Task: estimate the r2SCAN+U result for V2CrScO6 (No. 1).
Answer: atomic volume 10 Å³ per atom

Q: What does PBEsol, on the structure from HSE06 give for MnCN2 (No. 194)?
A: The electronic part of the relative permittivity from the PBEsol functional is 7.15.

Task: estimate the r2SCAN+rVV10 result for BiSc2 (No. 129).
Answer: atomic volume 24 Å³ per atom

Task: estimate the DFT-HSE06 result for Ho2O3 (No. 167) (remark: 4f levels left out).
Answer: calculated smallest valence-to-conduction band separation at the same k-point 6.18 eV
As measured, Ho2O3 (Ia-3) has a band gap of 5.3 eV.

Q: What does DFT-PBE give for PdBaTe (No. 194)?
A: The enthalpy of formation is -1.2 eV atom⁻¹.

Q: What does r2SCAN+rVV10 give for W2MoS (P4/nmm)?
A: The volumetric mass density is 12.70 g cm⁻³, the energy above the lowest-energy combination of other phases is 218 meV/atom, the E_coh is 6.62 eV atom⁻¹ and the electronic DOS g(EF) is 0.50 per eV per atom.

Task: estimate the DFT-PBE result for Nb2Ta2B3C (No. 63).
Answer: atomic volume 11 Å³ per atom

Q: What does DFT-r2SCAN give for Ti2Fe5 (P6/mmm)?
A: The atomic volume is 13 Å³ per atom.

Task: estimate the r2SCAN+rVV10 result for 12R-PbI2.
Answer: enthalpy of formation -0.7 eV atom⁻¹
As measured, PbI2 (P-3m1) has a formation enthalpy of -175.5 kJ/mol (standard enthalpy quoted from a thermochemical table).

Task: estimate the r2SCAN+rVV10 result for TlSe-type InGaTe2 (I4/mcm) (remark: the crystal is unstable).
Answer: ΔE_rxn for Te(s) release 0.52 eV per Te atom

Q: What does DFT-r2SCAN give for V2O5 (No. 80)?
A: The atomic volume is 23 Å³ per atom.
Experiment gives V2O5 (Pmmn) a volume of 12.91 Å³/atom (diffraction).

Task: estimate the r2SCAN+D4 result for PtCOCl2 (No. 2).
Answer: calculated band gap Eg 2.6 eV

Q: What does a test of r2SCAN+U's magnetic order (no splitting calculated) give for VF3 (No. 62)?
A: The average altermagnetic spin splitting (HSE06) is 0.000 eV.

Q: What does DFT-r2SCAN give for Hf3As (No. 15)?
A: The volumetric mass density is 12.71 g cm⁻³, the energy above the lowest-energy combination of other phases is -42 meV/atom, the E_coh is 6.21 eV atom⁻¹ and the electronic DOS g(EF) is 0.50 per eV per atom.

Q: What does DFT-r2SCAN give for Cr2S3 (No. 182)?
A: The volumetric mass density is 4.00 g cm⁻³, the energy above the lowest-energy combination of other phases is 79 meV/atom and the E_coh is 4.13 eV atom⁻¹.
In the lab, Cr2S3 (phase not stated) shows a cohesive energy of 4.05 eV per atom (heats of formation). In the lab, Cr2S3 (rhombohedral, R-3) shows a density of 3.77 g/cm³.

Q: What does r2SCAN+U give for WMnO4 (No. 109)?
A: The largest local moment is 4.06 μB, the Js is 0.00 T and the energy by which FM order is favored over the best competing order is -11.8 meV per magnetic atom.
In the lab, WMnO4 (P2/c) shows an ordered moment of 4.6 μB (for Mn, at a low temperature, by neutron powder diffraction, on a polycrystal).

Task: estimate the DFT-r2SCAN result for FeTa2 (No. 140).
Answer: calculated band gap Eg 0.0 eV

Task: estimate the DFT-r2SCAN result for Pt2CsP (No. 129).
Answer: enthalpy of formation -0.5 eV atom⁻¹

Task: estimate the a test of r2SCAN's magnetic order (no splitting calculated) result for OsSr3N3 (No. 176).
Answer: average altermagnetic spin splitting (HSE06) 0.000 eV

Task: estimate the DFT-r2SCAN result for Na2SO4-V.
Answer: magnetic moment per atom 0.0 μ_B/atom

Task: estimate the r2SCAN with spin-orbit coupling result for BiLaNa2Te4 (No. 12).
Answer: VB-edge spin splitting Δv from r2SCAN 0.000 meV, valence-band-edge Rashba constant calculated with r²SCAN 0.00 eV Å, spin splitting at the bottom of the conduction band with the r2SCAN meta-GGA 0.000 meV, Rashba coupling strength αR at the bottom of the conduction band in r2SCAN 0.00 eV Å and valley splitting Δv of the valence band edge at the r²SCAN level 0.000 meV

Q: What does DFT-HSE06 give for ZrNa2F6 (No. 225)?
A: The calculated smallest valence-to-conduction band separation at the same k-point is 8.08 eV, the volumetric mass density is 2.93 g cm⁻³ and the energy above the lowest-energy combination of other phases is 228 meV/atom.

Task: estimate the DFT-PBE result for AlAu4Hf5 (No. 85).
Answer: calculated band gap Eg 0.0 eV

Q: What does DFT-PBE give for AlCu2BS4 (No. 82)?
A: The magnetic moment per atom is 0.0 μ_B/atom.